[HSE06] hexagonal gadolinium oxide, -2.4% biaxial strain in the (10-10) plane: net magnetization = 2.80 μB/atom
[vdW-DF2] Ru2Ir3Ag in P4/mmm: calculated electronic band gap = 0.00 eV
[PBEsol] Cs2PbMnBr6 in P-3m1: single-crystal elastic constant C44 = 2.18 GPa, largest on-site spin moment = 4.477 Bohr magnetons, ν_H = 0.294, polycrystalline longitudinal sound velocity = 1.864 km/s, transverse sound velocity v_t of the polycrystalline aggregate = 1.008 km/s, Debye characteristic temperature from elastic data = 101.0 K
[PET-OMat-S (machine-learned potential)] MgNi2In in P63/mmc: formation energy per atom = -0.16 eV/atom
[SevenNet-l3i5 (machine-learned potential)] Na2MgZrTe4 in P2/m (remark: without LO-TO splitting): highest phonon wavenumber at q = 0 (without LO–TO splitting) = 197 cm^-1
[HISS] titanium monotelluride in Pnma, on the lattice of ZrTe: calculated electronic band gap = 0.00 eV
[optB86b-vdW] sodium hexachloroplumbate in P-3m1 (remark: doubtful: it relaxed to a cell whose proportions differ from the given one's by over 8%): V/N = 27.9 Å3/atom
[HSE06] SrCl4 in P-1: calculated lowest direct band-gap energy E_dir = 4.064 eV
[r²SCAN+D3(BJ)] Sr3Bi2Se4Te2 in R-3m, on the lattice of Sr3Bi2S4Te2 (remark: without LO-TO splitting): highest phonon wavenumber at q = 0 (without LO–TO splitting) = 212 cm^-1
[PBEsol] Sr2Nb2S7 in Cmc21: wavenumber of the lowest-lying optical phonon at the Brillouin zone centre (negative if imaginary) = -111.0 cm^-1
[PBEsol] SiGe5 in Imm2 (remark: without LO-TO splitting): highest phonon wavenumber at q = 0 (without LO–TO splitting) = 385 cm^-1
[PET-OMAD-S (machine-learned potential)] ZrIrP in F-43m: formation energy per atom = -0.91 eV/atom
[r2SCAN] Au2Cu3 in R-3m: V/N = 14.9 Å3/atom
[HSE06] CsRbLi2Zn2O4 in C222, -2% uniaxial strain along [001]: calculated lowest direct band-gap energy E_dir = 4.148 eV
[TM] Zr4CN in Cmmm, -1% biaxial strain in the (010) plane: V/N = 16.3 Å3/atom
[PET-OMAD-S (machine-learned potential)] B6As in R-3m: mean phonon thermal conductivity κ_ph at a temperature of 300 K = 86.97 W m⁻¹ K⁻¹, lattice thermal conductivity κ_⊥ (normal to c) at 300 K = 91.13 W m⁻¹ K⁻¹, c-axis κ_lat at 300 K = 78.63 W m⁻¹ K⁻¹, isotopically pure lattice thermal conductivity κ_pure at 300 K, averaged over x, y and z = 93.55 W m⁻¹ K⁻¹ [measured: thermal conductivity = 1.2 W/(cm K) (single crystal, 298 K), thermal conductivity = 1.2 W/(cm K), or 120 W/(m K) (boron carbide type, rhombohedral, 300 K, crystal orientation not reported)]
[r²SCAN+D3(BJ)-ATM] Ba2Cu2STeSe in Cm, +2% biaxial strain in the (001) plane: V/N = 26.1 Å3/atom
[rVV10] Mg2PbSiP4 in I-4: wavenumber of the lowest-lying optical phonon at the Brillouin zone centre (negative if imaginary) = 84.24 cm^-1
[Hartree-Fock+SOC] rock-salt SnSe in Fm-3m, -4.5% uniaxial strain along [111]: V/N = 30.7 Å3/atom [measured: unstrained SnSe (Fm-3m): volume = 27.27 Å³/atom (diffraction)]
[optPBE-vdW] Hg4PbSe4Te in Imm2: formation energy per atom = -0.12 eV/atom
[PBEsol] Li2Mg2InGaO6 in C2: wavenumber of the lowest-lying optical phonon at the Brillouin zone centre (negative if imaginary) = 159.9 cm^-1
[HSE06] AgCuAl in Fmmm: wavenumber of the lowest-lying optical phonon at the Brillouin zone centre (negative if imaginary) = 43.73 cm^-1
[r2SCAN] NbW4Mo in P3m1 (remark: doubtful): electronic density of states near the Fermi level (within about 0.2 eV) = 0.349 states/eV per atom
[PET-OMat-S (machine-learned potential)] CoWMo6 in C2/m (remark: not the ground state): V/N = 15.3 Å3/atom
[r2SCAN] CsRbSe in P4/nmm: reciprocal of the direction-averaged inverse hole effective mass = 1.527 mₑ
[PBEsol] GeSi9C2 in Pmm2, +0.8% uniaxial strain along [100]: calculated electronic band gap = 0.00 eV
[r2SCAN] Nb2Pd in Fmmm, -1% biaxial strain in the (100) plane: wavenumber of the lowest-lying optical phonon at the Brillouin zone centre (negative if imaginary) = 94.71 cm^-1
[LDA] GeSc2Te4 in R-3m, +1.5% biaxial strain in the (0001) plane, other dimensions held (remark: without LO-TO splitting): highest phonon wavenumber at q = 0 (without LO–TO splitting) = 244 cm^-1
[HSE06] SbGaO3 in Pcca: calculated lowest direct band-gap energy E_dir = 2.706 eV
[PBEsol] AgCu4Sn in F-43m: wavenumber of the lowest-lying optical phonon at the Brillouin zone centre (negative if imaginary) = 66.06 cm^-1, electron-phonon interaction constant lambda = 0.428, electron mean free path at 300 K = 9.558 nm
[HSE06+BSE] Mg5HgO6 in P2/m: index of refraction at 589 nm (excitons included) = 2.009
[SevenNet-l3i5 (machine-learned potential)] LiRuSb2O6 in R3 (remark: doubtful: it relaxed to a cell whose proportions differ from the given one's by over 8%): V/N = 13.2 Å3/atom